DFT results

1. RbNa2Nb3O9 in Pmc21: DFT-HSE06 calculated energy band gap 3.51 eV
2. cubic perovskite AgZnF3: DFT-HSE06 calculated energy band gap 3.82 eV
3. Rb2HgS2 in Pbam: r2SCAN+rVV10 calculated energy band gap 2.50 eV
4. TlPb2Se2Cl in I4/mmm: DFT-r2SCAN calculated energy band gap 1.41 eV
5. ordered Cs0.75Rb0.25O in C2, start: r²SCAN: GW (G0W0 from r2SCAN) calculated energy band gap 4.21 eV
6. AgBiP2Se6 in P312: DD-r2SCANH with spin-orbit coupling calculated energy band gap 1.94 eV; vs experimental value: AgBiP2Se6 (R-3): band gap 1.44 eV (single crystal, optical transmission)
7. NaVO3 in Pc: DFT-r2SCAN calculated energy band gap 1.77 eV; vs experimental value: NaVO3 (C2/c): band gap 3.1 eV (powder, 295 K, diffuse reflectance)
8. RaMo3S3 in P63/m: r2SCAN+rVV10 calculated energy band gap 0.00 eV
9. CaCdB8O14 in Pm: DFT-HSE06 calculated energy band gap 5.29 eV
10. alpha-HgI2 in P42/nmc: DD-RSH-CAM with spin-orbit coupling calculated energy band gap 2.40 eV; vs experimental value: band gap 2.13 eV (300 K)
11. NaTlBi2S4 in C2/m: DFT-HSE06 calculated energy band gap 1.03 eV
12. La2GeI2 in P-3m1: DFT-HSE06 calculated energy band gap 0.68 eV
13. BaThF6 in P-6m2: DFT-HSE06 calculated energy band gap 7.50 eV
14. PbIn2S4 in Pnma: G0W0 with spin-orbit coupling calculated energy band gap 2.15 eV
15. Ba2NiRhF in R3m: r2SCAN+rVV10 calculated energy band gap 0.00 eV
16. PbSiTeO6 in P312: DFT-HSE06 calculated energy band gap 3.83 eV
17. beta-PtO2 in Pnnm: rev-vdW-DF2 calculated energy band gap 0.57 eV; vs experimental value: PtO2 (P-3m1): band gap 1.8 eV (nanostructure, quoted from Jin et al.)
18. Ca3Sc2Si3O12 in Ia-3d: DFT-HSE06 calculated energy band gap 6.04 eV
19. ScNb3O6 in Cm: DFT-r2SCAN calculated energy band gap 0.28 eV
20. MoO3-II in P21/m: r2SCAN+D4 calculated energy band gap 2.35 eV; vs experimental value: MoO3 (orthorhombic alpha-MoO3, Pnma): band gap 3.2 eV
21. NaTaSe2 in P63/mmc: DFT-HSE06 calculated energy band gap 0.91 eV
22. Bi2ZnTiO6 in R3: DFT-HSE06 calculated energy band gap 4.19 eV
23. zinc-blende GaP in F-43m: DD-RSH-CAM with spin-orbit coupling calculated energy band gap 2.29 eV; vs experimental value: band gap 2.26 eV (zinc blende, indirect)
24. colquiriite-type LiSrAlF6: DFT-r2SCAN calculated energy band gap 8.35 eV; vs experimental value: optical gap 10.4 eV (optical absorption edge)
25. ZrNF in R-3m: DFT-HSE06 calculated energy band gap 3.20 eV
26. LiAlSe2 in Pna21: DFT-r2SCAN calculated energy band gap 3.81 eV; vs experimental value: band gap 3.6 eV (powder, optical band gap)
27. RbNbSeS2 in Cc: DFT-HSE06 calculated energy band gap 0.76 eV
28. K2VO2F3 in Pnma: DFT-HSE06 calculated energy band gap 4.79 eV
29. CsB3O5 in P212121: DD-r2SCANH with spin-orbit coupling calculated energy band gap 9.67 eV; vs experimental value: optical gap 7.42 eV (absorption edge)
30. TaSi in P213: DFT-r2SCAN calculated energy band gap 0.00 eV
31. MgCdGeSe4 in I-4: GW (G0W0 from r2SCAN) calculated energy band gap 2.71 eV
32. Sr2GaNbO6 in I4/m: DD-r2SCANH with spin-orbit coupling calculated energy band gap 5.84 eV; vs experimental value: band gap 3.8 eV (powder, diffuse reflectance)